Simulation summary

- MnTaC2 in Amm2: PW91 magnetic moment 0.24 μB per atom
- orthorhombic ZnSn2CdO4 in Pmm2, No. 25: PBE+D3(BJ) enthalpy of formation -1.08 eV/atom
- monoclinic SnGeSi10 in Cm, No. 8, (100)-plane biaxial strain: -3%: r2SCAN calculated E_g^dir 0.918 eV
- rhombohedral GaTi3O6 in R3, No. 146: SevenNet-l3i5 (machine-learned potential) G_Hill 45.19 GPa, isotropic Young's modulus in the Voigt–Reuss–Hill (VRH) scheme 125.5 GPa, elastic stiffness constant C11 278.4 GPa, elastic stiffness constant C12 162.4 GPa, elastic stiffness constant C13 147.2 GPa, elastic stiffness constant C33 229.9 GPa
- orthorhombic MoWNb2S8 in Pmm2, No. 25: r²SCAN+rVV10 cell volume per atom 18.6 Å3/atom
- rhombohedral TiBi2PbO6 in R3, No. 146: MACE-MPA-0+D3(BJ) (machine-learned potential) elastic stiffness constant C44 21.02 GPa, isotropic Poisson ratio (VRH) 0.413, aggregate compressional wave velocity V_P 3.405 km s⁻¹, shear sound speed (polycrystalline) 1.313 km s⁻¹, θ_D^el 179.3 K
- orthorhombic TiCaAsBr in Pmm2, No. 25: PBEsol cell volume per atom 22.5 Å3/atom
- HfPt3Si4 in Pm: r2SCAN a 5.663 Å, b lattice parameter 3.636 Å, c-axis length 6.237 Å, calculated density 11.33 g/cc, average distance from each atom to its closest neighbor 2.469 Å, conventional unit cell angle β 90.64 deg
- trigonal NbTaC in P3m1, No. 156, (11-20) plane strained biaxially by +3%, remaining dimensions unchanged: PBE density of states at the Fermi level 0.266 states/eV per atom, strain energy 42.57 meV per atom, ⟨σ_∥⟩ (tension positive) 14.96 GPa
- HfZrTi2Se8 in C222: r2SCAN cell volume per atom 25.0 Å3/atom
- monoclinic Nb7TiN8 in P2/m, No. 10: PBEsol calculated density 8.153 g/cc, average distance from each atom to its closest neighbor 2.153 Å, a 5.330 Å, b lattice parameter 3.063 Å, c-axis length 10.27 Å, conventional unit cell angle β 100.2 deg
- K3TaBi2O9 in P4/mmm: r2SCAN calculated density 6.787 g/cc, average distance from each atom to its closest neighbor 2.208 Å, a 4.122 Å, c-axis length 12.39 Å, average of the 6 shortest interatomic distances from the Bi site 2.081 Å
- rhombohedral Nb2Zr2HfN5 in R3m, No. 160, (0001)-plane biaxial strain: +1.6%: optB86b-vdW density of states N(E) averaged over approximately E_F ± 0.2 eV 0.360 states/eV per atom
- trigonal BiSn2Cu7Ag2 in P3m1, No. 156: PBE a 4.511 Å, c-axis length 11.15 Å, calculated density 9.354 g/cc, average distance from each atom to its closest neighbor 2.689 Å
- trigonal Ga3InB2P6 in P3m1, No. 156: PET-OMAD-S (machine-learned potential) bulk modulus K 91 GPa
- SiSe2 in Pa-3: PBEsol+D3 cell volume per atom 18.8 Å3/atom; vs experiment: SiSe2 (Ibam): volume 28.28 Å³/atom (diffraction)
- VS2, sheet: PBE E_vac − E_F 5.48 eV
- half-Heusler PtScSb in F-43m, No. 216: PBE cell volume per atom 21.8 Å3/atom
- alpha-cristobalite silicon(IV) oxide in P43212, No. 96, external pressure of 2.5 GPa: LDA calculated energy band gap 5.48 eV; vs experiment: SiO2 (amorphous) at ambient pressure: band gap 8.8 eV (photoconductivity threshold taken as the gap)
- trigonal AlInN2 in P3m1, No. 156: PBE+SOC calculated energy band gap 0.87 eV; vs experiment: Al0.5In0.5N (alloy, wurtzite, P63mc): optical gap 2.56 eV (film, sputtered on sapphire, degenerate n-type 10^20-10^21 cm-3, Burstein-Moss shifted)
- monoclinic ZnCd2MgSe4 in Cm, No. 8: vdW-DF-C09 directionally averaged hole effective mass (harmonic mean) 0.267 mₑ
- trigonal lutetium(III) fluoride in P-3c1, No. 165: PBEsol calculated E_g^dir 7.955 eV
- lithium fluoride, external pressure of 10 GPa: HSE06@PBE calculated energy band gap 12.68 eV; vs experiment: LiF (Fm-3m) at ambient pressure: band gap 13.6 eV (direct)
- VW2N3 in R32, R32 order with 42% unlike pairs: r2SCAN density of states N(E) averaged over approximately E_F ± 0.4 eV 0.471 states/eV per atom